- CSe2 (carbon diselenide) (space group Pbcn, #60): HSE06+D3 ρ 2.773 g/cc, average nearest-neighbour interatomic distance 1.687 angstrom, unit-cell parameter a 6.347 angstrom, b-axis lattice constant 8.228 angstrom, unit-cell edge length c 7.796 angstrom, d_avg (Se site to first-shell neighbours) 1.687 angstrom
- GaSe (gallium selenide) (space group Pnnm, #58): PBEsol ρ 5.515 g/cc, average nearest-neighbour interatomic distance 2.476 angstrom, unit-cell parameter a 4.606 angstrom, b-axis lattice constant 10.10 angstrom, unit-cell edge length c 3.850 angstrom, ⟨d⟩ from the Ga site to its 4 NNs 2.496 angstrom [lab value: GaSe (phase not stated): density 5040 kg/m³]
- WCd6 (space group Fm-3m, #225): PBEsol ρ 9.733 g/cc, average nearest-neighbour interatomic distance 2.958 angstrom, unit-cell parameter a 8.367 angstrom, ⟨d⟩ from the Cd site to its 10 NNs 2.958 angstrom
- TaVSe5 (space group P-1, #2): PBEsol ρ 7.039 g/cc, average nearest-neighbour interatomic distance 2.436 angstrom, unit-cell parameter a 5.792 angstrom, b-axis lattice constant 7.156 angstrom, unit-cell edge length c 7.905 angstrom, d_avg (Se site to first-shell neighbours) 2.486 angstrom
- Al2Fe3Ge (space group R-3m): PBEsol (remark: not the ground state) ρ 6.466 g/cc, average nearest-neighbour interatomic distance 2.463 angstrom, unit-cell parameter a 4.826 angstrom, unit-cell edge length c 11.24 angstrom, ⟨d⟩ from the Al site to its 16 NNs 2.814 angstrom
- Ag2CdSiTe4 (space group Aem2, #39): r2SCAN ρ 5.648 g/cc, average nearest-neighbour interatomic distance 2.646 angstrom, unit-cell parameter a 8.911 angstrom, b-axis lattice constant 8.978 angstrom, unit-cell edge length c 12.74 angstrom
- SrMgYTaO6 (space group F-43m): HSE06 ρ 6.502 g/cc, average nearest-neighbour interatomic distance 2.122 angstrom, unit-cell parameter a 7.873 angstrom, ⟨d⟩ from the Sr site to its 12 NNs 2.784 angstrom
- CsSrBr3 (cesium strontium bromide) (space group P4/mbm, #127): r2SCAN ρ 3.703 g/cc, average nearest-neighbour interatomic distance 3.159 angstrom, unit-cell parameter a 8.245 angstrom, unit-cell edge length c 6.072 angstrom, ⟨d⟩ from the Sr site to its 6 NNs 3.021 angstrom
- Au5In2Sn (space group I4/mmm, #139): r2SCAN ρ 13.77 g/cc, average nearest-neighbour interatomic distance 2.856 angstrom, unit-cell parameter a 7.504 angstrom, unit-cell edge length c 5.713 angstrom, ⟨d⟩ from the Au site to its 10 NNs 2.982 angstrom
- La2PdCuSb2O2 (space group P-4m2, #115): r2SCAN ρ 7.345 g/cc, average nearest-neighbour interatomic distance 2.510 angstrom, unit-cell parameter a 4.270 angstrom, unit-cell edge length c 8.970 angstrom, ⟨d⟩ from the Cu site to its 8 NNs 2.812 angstrom
- NbWB2 (space group P1, #1), P1 configuration, 55% heteroatomic pairs: r2SCAN ρ 11.44 g/cc, average nearest-neighbour interatomic distance 2.106 angstrom, unit-cell parameter a 5.545 angstrom, b-axis lattice constant 5.549 angstrom, unit-cell edge length c 6.464 angstrom
- skippenite (Bi2Se2Te) (space group R-3m, #166): r2SCAN+D3(BJ) ρ 7.577 g/cc, average nearest-neighbour interatomic distance 2.941 angstrom, unit-cell parameter a 4.235 angstrom, unit-cell edge length c 29.77 angstrom, shortest Bi nearest-neighbor distance 2.868 angstrom [lab value: density 7.94 g/cm³ (tetradymite structure, from X-ray cell), a = 4.218, c = 29.24 Å (tetradymite type)]
- Cr3Ga (space group Pm-3n): r2SCAN ρ 7.991 g/cc, average nearest-neighbour interatomic distance 2.339 angstrom, unit-cell parameter a 4.544 angstrom, ⟨d⟩ from the Ga site to its 12 NNs 2.540 angstrom [lab value: a = 4.652 Å]
- Ga3PAsSb (space group P3m1), P3m1 order with 25% unlike pairs: r2SCAN ρ 5.064 g/cc, average nearest-neighbour interatomic distance 2.440 angstrom, unit-cell parameter a 4.070 angstrom, unit-cell edge length c 39.94 angstrom
- Fe4Ir2GaSi (space group P-4m2, #115): r2SCAN ρ 11.64 g/cc, average nearest-neighbour interatomic distance 2.520 angstrom, unit-cell parameter a 4.137 angstrom, unit-cell edge length c 5.882 angstrom, ⟨d⟩ from the Si site to its 8 NNs 2.512 angstrom
- Hf4VMoN4 (space group Cm, #8): r2SCAN ρ 11.98 g/cc, average nearest-neighbour interatomic distance 2.119 angstrom, unit-cell parameter a 9.895 angstrom, b-axis lattice constant 4.539 angstrom, unit-cell edge length c 6.218 angstrom, conventional-cell β 114.5 degrees
- Al2SeS (space group P2_1/m, #11): r2SCAN+D3(BJ) ρ 2.933 g/cc, average nearest-neighbour interatomic distance 2.344 angstrom, unit-cell parameter a 6.331 angstrom, b-axis lattice constant 3.659 angstrom, unit-cell edge length c 8.353 angstrom, conventional-cell β 105.0 degrees
- Sr2NiO3Br (space group P4/nmm, #129): r2SCAN ρ 5.158 g/cc, average nearest-neighbour interatomic distance 2.251 angstrom, unit-cell parameter a 3.834 angstrom, unit-cell edge length c 15.85 angstrom, ⟨d⟩ from the Br site to its 18 NNs 3.700 angstrom
- Lu6TeO12 (space group R-3): HSE06 ρ 9.181 g/cc, average nearest-neighbour interatomic distance 2.073 angstrom, unit-cell parameter a 9.665 angstrom, unit-cell edge length c 9.185 angstrom, ⟨d⟩ from the Te site to its 6 NNs 1.932 angstrom
- Y2CoIr2Ni (space group C2/m, #12): r2SCAN ρ 11.52 g/cc, average nearest-neighbour interatomic distance 2.690 angstrom, unit-cell parameter a 8.822 angstrom, b-axis lattice constant 5.365 angstrom, unit-cell edge length c 5.045 angstrom, conventional-cell β 124.9 degrees
- SrNbPO2 (space group P4/mmm): r2SCAN ρ 4.866 g/cc, average nearest-neighbour interatomic distance 2.299 angstrom, unit-cell parameter a 4.075 angstrom, unit-cell edge length c 5.005 angstrom, ⟨d⟩ from the P site to its 2 NNs 2.502 angstrom
- CaMnAu2 (space group Fm-3m, #225): PBEsol ρ 10.65 g/cc, average nearest-neighbour interatomic distance 2.915 angstrom, unit-cell parameter a 6.732 angstrom, ⟨d⟩ from the Ca site to its 8 NNs 2.915 angstrom
- V2MoSe4Te2 (space group P-6m2, #187): r2SCAN+rVV10 ρ 6.180 g/cc, average nearest-neighbour interatomic distance 2.579 angstrom, unit-cell parameter a 3.412 angstrom, unit-cell edge length c 20.50 angstrom, ⟨d⟩ from the V site to its 6 NNs 2.516 angstrom
- CS2 (space group R-3c): r2SCAN+D3(BJ) ρ 1.607 g/cc, average nearest-neighbour interatomic distance 1.551 angstrom, unit-cell parameter a 11.98 angstrom, unit-cell edge length c 15.20 angstrom, d_avg (S site to first-shell neighbours) 1.551 angstrom [lab value: CS2 (Cmce): density 1.554 g/cm³]
- NiPdAu7 (space group P-31m): r2SCAN ρ 17.23 g/cc, average nearest-neighbour interatomic distance 2.786 angstrom, unit-cell parameter a 4.990 angstrom, unit-cell edge length c 13.80 angstrom, ⟨d⟩ from the Ni site to its 12 NNs 2.796 angstrom
- CIn4Cl6O (space group R3m, #160): r2SCAN+rVV10 ρ 3.281 g/cc, average nearest-neighbour interatomic distance 2.178 angstrom, unit-cell parameter a 13.13 angstrom, unit-cell edge length c 7.118 angstrom, d_avg (In site to first-shell neighbours) 2.498 angstrom
- Ag2CuNTe4 (space group I-4): r2SCAN ρ 6.581 g/cc, average nearest-neighbour interatomic distance 2.414 angstrom, unit-cell parameter a 6.323 angstrom, unit-cell edge length c 10.14 angstrom, ⟨d⟩ from the N site to its 4 NNs 2.239 angstrom
- NaLiNb2Te4 (space group P-3m1, #164): PBEsol ρ 6.455 g/cc, average nearest-neighbour interatomic distance 2.844 angstrom, unit-cell parameter a 3.736 angstrom, unit-cell edge length c 15.45 angstrom, ⟨d⟩ from the Te site to its 6 NNs 2.900 angstrom
- L21 NbCo2Al, -1.5% uniaxial deformation along [001]: PBEsol ρ 7.758 g/cc, average nearest-neighbour interatomic distance 2.547 angstrom, minimum first-shell distance around Al 2.547 angstrom, distance from Al to its farthest first-shell neighbor 2.547 angstrom, mean strain normal to the load axis 0.516 %
- C12H14N2O2Se4 (space group P2_1/c, #14): HSE06+D3 ρ 2.175 g/cc, average nearest-neighbour interatomic distance 1.239 angstrom, unit-cell parameter a 14.00 angstrom, b-axis lattice constant 8.397 angstrom, unit-cell edge length c 7.138 angstrom, conventional-cell β 103.7 degrees
- Ni2BrCl3 (space group P1, #1), P1 configuration, 36% heteroatomic pairs: r2SCAN+rVV10 ρ 4.003 g/cc, average nearest-neighbour interatomic distance 2.212 angstrom, unit-cell parameter a 6.672 angstrom, b-axis lattice constant 6.702 angstrom, unit-cell edge length c 7.168 angstrom
- Sn3Ge5Se8 (space group P1, #1): r2SCAN+rVV10 ρ 5.587 g/cc, average nearest-neighbour interatomic distance 2.589 angstrom, unit-cell parameter a 5.998 angstrom, b-axis lattice constant 6.004 angstrom, unit-cell edge length c 11.26 angstrom